{"formula": "antiferrodistortive O3SrTi (100) surface", "case": "d_slab = 5.6 Å", "xc": "PBE", "electron affinity [eV]": 2.40, "observed": "O3SrTi (Pm-3m): electron affinity = 3.9 eV"}
{"formula": "cubic Hf2NiRu (110) surface", "sg": "No. 225", "case": "d_slab = 6.8 Å", "xc": "PBE", "mean distance to the nearest neighbour [Å]": 2.713, "distance between the film's outermost nuclei [Å]": 4.597, "shortest distance between two atoms [Å]": 2.631}
{"formula": "tetragonal Cu2HgI4", "xc": "LDA", "volume [Å³/atom]": 30.3, "observed": "volume = 32.45 Å³/atom (diffraction)"}
{"formula": "W", "case": "(110) film, about 9 Å thick, with Mo for the outermost W", "xc": "PBEsol", "density of states within about 0.2 eV of the Fermi level [states/eV per atom]": 0.901}
{"formula": "orthorhombic ordered Hf0.75Zr0.25O2", "sg": "No. 25", "case": "neutral O vacancy (VO) (site 2 of 6), 24-atom host supercell, chemical potentials taken from the elemental phases", "xc": "MACE-MPA-0 (machine-learned potential)", "formation energy [eV]": 5.92}
{"formula": "monoclinic NbO8Sc2Ta", "sg": "No. 8", "xc": "MACE-MPA-0+D3(BJ) (machine-learned potential)", "shear modulus (Hill average) [GPa]": 52.44, "Young's modulus (Hill average) [GPa]": 141.4, "highest zone-centre vibration of the computed cell [cm⁻¹]": 840.2, "Poisson's ratio (Hill average)": 0.349, "longitudinal speed of sound in a polycrystal [km/s]": 6.795, "transverse speed of sound in a polycrystal [km/s]": 3.275}
{"formula": "orthorhombic ordered PtGe0.5Si0.5 (010) surface", "sg": "No. 26", "case": "d_slab = 11.9 Å", "xc": "LDA", "mean distance to the nearest neighbour [Å]": 2.388, "distance between the film's outermost nuclei [Å]": 10.43, "shortest distance between two atoms [Å]": 2.313}
{"formula": "zincblende CdSe (110) surface", "case": "d_slab = 12.9 Å", "xc": "PBE+D3(BJ)", "electron affinity [eV]": 4.45, "observed": "CdSe (wurtzite, P63mc): electron affinity = 4.95 eV (300 K)"}
{"formula": "Zr3SnO8", "sg": "R-3", "xc": "r²SCAN+rVV10", "shear modulus (Hill average) [GPa]": 103.2, "Young's modulus (Hill average) [GPa]": 271.5, "Poisson's ratio (Hill average)": 0.315, "longitudinal speed of sound in a polycrystal [km/s]": 7.820, "transverse speed of sound in a polycrystal [km/s]": 4.064, "elastic Debye temperature [K]": 599.6}
{"formula": "cubic LaO (110) surface", "sg": "No. 225", "case": "d_slab = 5.4 Å", "xc": "PBEsol", "work function [eV]": 2.57}
{"formula": "tetragonal CHf4N2", "sg": "No. 119", "case": "neutral Hf vacancy (VHf) (5-fold site), calculated in a cell of 35 atoms", "xc": "rev-vdW-DF2", "density of states within about 0.4 eV of the Fermi level [states/eV per atom]": 0.441}
{"formula": "zincblende AlP", "case": "Cd-on-Al substitution (CdAl), site fraction 1/16", "xc": "r2SCAN", "calculated widest gap near the Fermi level [eV]": 1.830, "calculated gap between filled and empty levels [eV]": 0.000, "observed": "undoped AlP (F-43m): band gap = 2.45 eV (300 K, indirect)"}